| crystal | space group | system | method | result | experiment |
|---|---|---|---|---|---|
| Zn2NCl | #33 | - | HSE06 | computed energy gap 3.51 eV | band gap 3.21 eV |
| ThMgAs2 | #166 | - | r2SCAN | formation enthalpy -1.16 eV per atom | - |
| GaTh3Se3 | #221 | - | r2SCAN | electron-phonon resistivity at 300 K 30.8 μΩ·cm | - |
| BaIr | #194 | wavelength: 633, thickness: 10 | r2SCAN+rVV10 | minimum principal-axis plasma energy ħω_p,min 2.06 eV; reflectance at 633 nm 48 %; Q_LSP (−ε′/ε″) at 633 nm 0.28; L* value 73; a* value 6; b* component in CIE L*a*b* color space -3 | - |